At the PET-MAD-S 1.6 (machine-learned potential) level, Ag2H6N2IBr in Pm shows a V/N of 15.4 Å3/atom.
At the HSE06 level, GaAl4P5 in I-4 (+1.6% biaxial strain in the (001) plane) shows a computed lowest direct band-gap energy E_dir of 2.978 eV.
At the PET-MAD-S 1.6 (machine-learned potential) level, Cu2MgGeTe4 in I-4 shows a lowest q = 0 optical phonon frequency ν_opt (minus sign if imaginary) of 53.50 cm⁻¹.
According to HSE06, ScCoIr2B2 in Cccm has a V/N of 11.9 Å3/atom.
According to PBEsol, Hf2NbTiN4 in Pmm2 has a Debye temperature from elastic wave velocities of 589.3 K.
According to PBEsol, anatase TiO2 (+0.75% uniaxial strain along [100]) has a lowest q = 0 optical phonon frequency ν_opt (minus sign if imaginary) of 122.6 cm⁻¹, an average high-frequency dielectric constant of 6.671 and a directionally averaged long-wavelength refractive index of 2.583. Experimentally, unstrained TiO2 (anatase, I41/amd) has an electronic permittivity of 6.25 (at 600 nm) and a refractive index of 2.6 (at 589 nm, single value).
At the r2SCAN level, chalcopyrite MgSiP2 (at 1.5 GPa) shows a V/N of 20.4 Å3/atom. Measurements on MgSiP2 (I-42d) at ambient pressure find a volume of 20.65 Å³/atom (diffraction).
At the MACE-MPA-0 (machine-learned potential) level, ZrCuIn2 in P4/mmm shows a lowest q = 0 optical phonon frequency ν_opt (minus sign if imaginary) of 41.79 cm⁻¹.
At the MN15-L level, ScGa2AlN4 in P-4m2 (-2% biaxial strain in the (110) plane) shows a computed lowest direct band-gap energy E_dir of 3.058 eV.
At the HSE06 level, TlNbO3 in R3m shows a lowest q = 0 optical phonon frequency ν_opt (minus sign if imaginary) of 104.2 cm⁻¹.
According to LDA, Mg3GeSe4 in I-42m has a V/N of 27.0 Å3/atom.
At the r2SCAN level, Cu3Sn in P6_3/mmc shows a ΔHf of 0.03 eV/atom. When Cu3Sn (orthorhombic Cu3Ti type, Pmmn) is measured, the formation enthalpy is -32.8 kJ/mol.
At the WC level, HfAuCu4 in F-43m (remark: without LO-TO splitting) shows an ω_max(Γ) of 381 cm⁻¹.
At the DD-RSH-CAM level, CaCdOSe in P6_3mc shows a computed lowest direct band-gap energy E_dir of 2.751 eV.
According to r2SCAN+rVV10, CaZrO3 in R-3 has a CBM effective mass of 2.03 m₀.
According to HSEsol, Rh2In2Sn in P-3m1 (+3% biaxial strain in the (0001) plane) has a lowest q = 0 optical phonon frequency ν_opt (minus sign if imaginary) of 98.06 cm⁻¹.